{"compound": "tetragonal CoNi4Si10", "space_group": "I4/mmm", "method": "DFT-PBE", "unit-cell edge length a [angstrom]": 3.835, "lattice constant c [angstrom]": 27.04, "mass per unit volume [g cm⁻³]": 4.798, "mean NN distance [angstrom]": 2.334, "shortest Si–X distance (X in the first shell) [angstrom]": 2.326, "first-shell Si bond distance (max.) [angstrom]": 2.722}
{"compound": "TiRuO4", "space_group": "Cmmm", "method": "DFT-PBEsol", "unit-cell edge length a [angstrom]": 6.441, "b-axis length [angstrom]": 6.465, "lattice constant c [angstrom]": 3.008, "mass per unit volume [g cm⁻³]": 5.646, "mean NN distance [angstrom]": 1.954, "shortest Ti–X distance (X in the first shell) [angstrom]": 1.955}
{"compound": "MnNiP2S6", "space_group": "C2", "system": "-2.4% biaxial strain in the (001) plane", "method": "rev-vdW-DF2", "unit-cell edge length a [angstrom]": 5.742, "b-axis length [angstrom]": 9.957, "lattice constant c [angstrom]": 6.661, "mass per unit volume [g cm⁻³]": 3.345, "mean NN distance [angstrom]": 2.118, "shortest S–X distance (X in the first shell) [angstrom]": 2.031}
{"compound": "monoclinic Si2CO6", "space_group": "C2", "system": "-1.5% isotropic strain within the (001) plane", "method": "DFT (LDA)", "unit-cell edge length a [angstrom]": 7.360, "b-axis length [angstrom]": 4.730, "lattice constant c [angstrom]": 5.088, "mass per unit volume [g cm⁻³]": 3.079, "mean NN distance [angstrom]": 1.477, "shortest O–X distance (X in the first shell) [angstrom]": 1.374}
{"compound": "chalcopyrite copper gallium diselenide", "method": "DFT-PBEsol", "unit-cell edge length a [angstrom]": 5.575, "lattice constant c [angstrom]": 11.08, "mass per unit volume [g cm⁻³]": 5.617, "mean NN distance [angstrom]": 2.397, "shortest Ga–X distance (X in the first shell) [angstrom]": 2.434, "first-shell Ga bond distance (max.) [angstrom]": 2.434, "experiment": "a = 5.618 Å, density = 5.56 g/cm³ (chalcopyrite)"}
{"compound": "Sn2GeSi", "space_group": "Pmm2", "method": "DFT-PBE", "unit-cell edge length a [angstrom]": 4.287, "b-axis length [angstrom]": 4.342, "lattice constant c [angstrom]": 6.182, "mass per unit volume [g cm⁻³]": 4.880, "mean NN distance [angstrom]": 2.586}
{"compound": "LaAgZnAs2", "space_group": "P3m1", "method": "DFT-PBEsol", "unit-cell edge length a [angstrom]": 4.289, "lattice constant c [angstrom]": 6.904, "mass per unit volume [g cm⁻³]": 6.974, "mean NN distance [angstrom]": 2.667, "shortest As–X distance (X in the first shell) [angstrom]": 2.573, "first-shell As bond distance (max.) [angstrom]": 2.670}
{"compound": "monoclinic VNbO5", "space_group": "Pm", "method": "DFT-PBEsol", "unit-cell edge length a [angstrom]": 3.778, "b-axis length [angstrom]": 3.614, "lattice constant c [angstrom]": 6.429, "mass per unit volume [g cm⁻³]": 4.327, "mean NN distance [angstrom]": 1.807, "cell angle beta (conventional cell) [degrees]": 101.9}
{"compound": "orthorhombic CaPbNb2O6", "space_group": "Amm2", "system": "uniaxially strained by -4.5% along [100]", "method": "DFT-PBEsol", "unit-cell edge length a [angstrom]": 3.856, "b-axis length [angstrom]": 8.045, "lattice constant c [angstrom]": 8.054, "mass per unit volume [g cm⁻³]": 7.033, "mean NN distance [angstrom]": 2.097, "shortest Ca–X distance (X in the first shell) [angstrom]": 2.524}
{"compound": "monoclinic AlIn5As6", "space_group": "Cm", "system": "uniaxially strained by -2% along [010]", "method": "DFT-PBEsol", "unit-cell edge length a [angstrom]": 7.415, "b-axis length [angstrom]": 12.49, "lattice constant c [angstrom]": 7.415, "mass per unit volume [g cm⁻³]": 5.406, "mean NN distance [angstrom]": 2.551, "shortest In–X distance (X in the first shell) [angstrom]": 2.601}
{"compound": "tetragonal SrZnVO4", "space_group": "I4mm", "method": "DFT-PBE", "unit-cell edge length a [angstrom]": 3.742, "lattice constant c [angstrom]": 12.61, "mass per unit volume [g cm⁻³]": 5.040, "mean NN distance [angstrom]": 1.930}
{"compound": "hexagonal GeMn4O7", "space_group": "P6_3", "method": "PBE+U", "unit-cell edge length a [angstrom]": 8.183, "lattice constant c [angstrom]": 5.017}
{"compound": "NbSSe", "system": "sheet", "method": "DFT-PBEsol", "unit-cell edge length a [angstrom]": 3.362, "mean NN distance [angstrom]": 2.500, "thickness d from the bottommost to the topmost atom [angstrom]": 3.221, "shortest S–X distance (X in the first shell) [angstrom]": 2.451, "first-shell S bond distance (max.) [angstrom]": 2.451}
{"compound": "rhombohedral Mg2SnGeO6", "space_group": "R3", "system": "+1% isotropic strain within the (0001) plane", "method": "DFT-PBE", "unit-cell edge length a [angstrom]": 5.232, "lattice constant c [angstrom]": 13.94, "mass per unit volume [g cm⁻³]": 5.066, "mean NN distance [angstrom]": 1.987, "shortest Mg–X distance (X in the first shell) [angstrom]": 2.047, "first-shell Mg bond distance (max.) [angstrom]": 2.259}
{"compound": "trigonal HfSiO4 (hafnium silicate)", "space_group": "P-3m1", "system": "1 GPa", "method": "DFT-PBE", "unit-cell edge length a [angstrom]": 5.526, "lattice constant c [angstrom]": 10.18, "mass per unit volume [g cm⁻³]": 3.339, "mean NN distance [angstrom]": 1.744, "shortest Si–X distance (X in the first shell) [angstrom]": 1.622, "first-shell Si bond distance (max.) [angstrom]": 1.666, "experiment": "HfSiO4 (hafnon (zircon type), I41/amd) at ambient pressure: density = 6.97 g/cm³"}
{"compound": "MoCoNiSi6", "space_group": "I4mm", "system": "+3% biaxial strain in the (001) plane", "method": "DFT-PBE", "unit-cell edge length a [angstrom]": 3.751, "lattice constant c [angstrom]": 18.43, "mass per unit volume [g cm⁻³]": 4.894, "mean NN distance [angstrom]": 2.357, "shortest Mo–X distance (X in the first shell) [angstrom]": 2.600, "first-shell Mo bond distance (max.) [angstrom]": 2.647}